Simulation summary

At the r²SCAN+rVV10 level, C6H18Cl3InO3S3 [P-1] shows a hole mass (at 3° from a) of 2.4 m_e, a hole mass (at 16° from the normal to the ab plane) of 40 m_e and a hole mass (at 25° from the normal to the ac plane) of 42 m_e. According to r²SCAN, TaCo2B [P21/c] has an elastic constant (C44) of 188 GPa, an elastic constant (C55) of 180 GPa, an elastic constant (C66) of 144 GPa, an elastic constant (C15) of 3.1 GPa, an elastic constant (C25) of -22.8 GPa and an elastic constant (C35) of 18.3 GPa. According to r²SCAN+rVV10, CsRbTl2Te2 [P-3m1] has a formation energy of -0.80 eV/atom. At the r²SCAN level, LiLa4AlO8 [Cmmm] shows a hole mass (along b) of 0.87 m_e, a hole mass (along a) of 6.2 m_e and a hole mass (along c) of 6.9 m_e. At the r²SCAN+rVV10 shifted to the HSE06 gap level, NaGaCl4 [P212121] shows a refractive index at 589 nm (along a) of 1.72, a refractive index at 589 nm (along b) of 1.71 and a refractive index at 589 nm (along c) of 1.71. At the HSE06 level, Cs3HfF7 [Cm] shows a computed least direct gap of 7.65 eV, a computed band gap with spin-orbit coupling of 7.60 eV and a computed least direct gap with spin-orbit coupling of 7.65 eV. At the r²SCAN+U level, LiNiAsO4 [Pnma] shows a largest spin moment within a sphere of 1.72 μB and a best other order less best altermagnet of -3.9 meV per magnetic atom. According to r²SCAN, the 193Ir Mössbauer spectrum of Y2IrZn [Fm-3m] has an isomer shift against Ir metal (Ir) of 1.69 mm/s and a quadrupole splitting (Ir) of 0.00 mm/s. According to r²SCAN+rVV10 shifted to the HSE06 gap, Be2ICl3 [Cm] has a refractive index at long wavelengths of 1.74, an electronic permittivity of 3.02, a refractive index at 589 nm of 1.76, a birefringence at long wavelengths of 0.075, a birefringence at 589 nm of 0.081 and a Abbe number of 43. At the r²SCAN shifted to the HSE06 gap level, β-K2SO4-type Cs2SeO4 shows a refractive index at 589 nm (along a) of 1.66, a refractive index at 589 nm (along b) of 1.65 and a refractive index at 589 nm (along c) of 1.65. Measurements on it find a refractive index of 1.59 (at 589 nm) and a refractive index of 1.595. At the r²SCAN level, orthorhombic FeB4 shows a shear modulus of 206 GPa, a Young's modulus of 497 GPa, a Poisson ratio of 0.21, a density of 4.63 g/cm³, a hydrostatic bulk modulus of 274 GPa and a universal anisotropy index of 0.44. As measured, FeB4 (Pnnm) has a bulk modulus of 252 GPa (orthorhombic Pnnm, 300 K, single crystal X-ray diffraction in diamond anvil cell). At the r²SCAN level, Sc6CuSb2 [P-62m] shows an absorption of a small sphere in water (400 to 700 nm) of 18 μm²/μm³ and an absorption of a small sphere in water (700 to 1350 nm) of 6.4 μm²/μm³. According to r²SCAN+rVV10, C11H11Br2NO5 [P-1] has a volume of 10.7 Å³/atom. According to r²SCAN, BaMgSiO4 [P63] has a bulk over shear modulus of 2.19, a longitudinal sound speed of 5.60 km/s, a transverse sound speed of 2.98 km/s, a mean sound speed of 3.33 km/s, a Debye temperature of 402 K and a minimum lattice thermal conductivity of 1.1 W/(m K). According to r²SCAN, NaTlCd2O4 [I4/mmm] has an electron density of states mass of 0.20 m_e, an effective density of conduction states at 300 K of 2.2e+18 per cm³, a distance to the next conduction band of 3.15 eV, a hole mass of 0.90 m_e, a hole density of states mass of 1.6 m_e and an effective density of valence states at 300 K of 5.3e+19 per cm³. At the r²SCAN level, MnRu5Al6 [Immm] shows a states at the Fermi level per eV per atom of its element (Mn 3d) of 0.26, a states at the Fermi level per eV per atom of its element (Ru 4d) of 0.40 and a states at the Fermi level per eV per atom of its element (Al 3p) of 0.13.